Calculated properties

At the r²SCAN+rVV10 level, AgSnBSe4 [I-4] shows a mean atomic volume of 24.8 Å³ per atom.

According to r²SCAN+rVV10, Ba2CaBr6 [P-62m] has a mean atomic volume of 30.7 Å³ per atom.

At the r²SCAN level, Bi2SnTe2F [P-3m1] shows a mean atomic volume of 31.6 Å³ per atom.

When SbI3 (R-3) is measured, the volume is 42.20 Å³/atom (diffraction). According to r²SCAN+rVV10, trigonal antimony triiodide has a mean atomic volume of 41.5 Å³ per atom.

Experiment gives Li2WO4 (C2/c) a volume of 10.36 Å³/atom (diffraction). At the r²SCAN level, lithium tungstate (Li2WO4) [P2/c] shows a mean atomic volume of 10.4 Å³ per atom.

At the GGA-PBE level, TiRuSn [F-43m] shows a mean atomic volume of 19.8 Å³ per atom.

At the r²SCAN level, Tl2Be3S4 [C222] shows a mean atomic volume of 19.2 Å³ per atom.

According to r²SCAN+rVV10, BaSbH [Imm2] has a mean atomic volume of 29.6 Å³ per atom.

According to r²SCAN, KGa3Sn [I4mm] has a mean atomic volume of 24.1 Å³ per atom.

According to r²SCAN+rVV10, BaNiSb3 [Pm-3m] has a mean atomic volume of 27.3 Å³ per atom.

At the r²SCAN level, ordered Sn0.5Si0.5O2 [I4_1/a] shows a mean atomic volume of 9.7 Å³ per atom.

According to r²SCAN, KLiZn2As2 [P-3m1] has a mean atomic volume of 21.0 Å³ per atom.

According to r²SCAN, NaIn2 [P6_3/mmc] has a mean atomic volume of 26.5 Å³ per atom.

According to r²SCAN+rVV10, PrPt6B2 [P6/mmm] has a mean atomic volume of 16.6 Å³ per atom.

According to r²SCAN, BiInMoO6 [Pca21] has a mean atomic volume of 13.1 Å³ per atom.

According to r²SCAN, NaAs [P212121] has a mean atomic volume of 24.1 Å³ per atom.

At the r²SCAN+rVV10 level, MgAl2Se4 [Fd-3m] shows a mean atomic volume of 22.0 Å³ per atom.

According to r²SCAN, Na2Ag3Sb5Te10 [C2/m] has a mean atomic volume of 29.7 Å³ per atom.

At the r²SCAN level, Be2BrF3 [C2] shows a mean atomic volume of 16.0 Å³ per atom.

According to r²SCAN, K5Nb4SbO15 [Cm] has a mean atomic volume of 12.8 Å³ per atom.

At the r²SCAN+rVV10 level, Ba2Be3N3Cl [P321] shows a mean atomic volume of 19.2 Å³ per atom.

In the lab, KFeF3 (Pm-3m) shows a volume of 13.98 Å³/atom (diffraction). At the r²SCAN+U level, potassium iron(II) fluoride (KFeF3) [Cmmm] shows a mean atomic volume of 14.0 Å³ per atom.

At the HSE06+D3 level, SrCaSe2S2 [F222] shows a mean atomic volume of 23.1 Å³ per atom.

Experimentally, Sr2RuH6 (Fm-3m) has a volume of 12.19 Å³/atom (diffraction). According to r²SCAN+rVV10, Sr2RuH6 [Fm-3m] has a mean atomic volume of 12.0 Å³ per atom.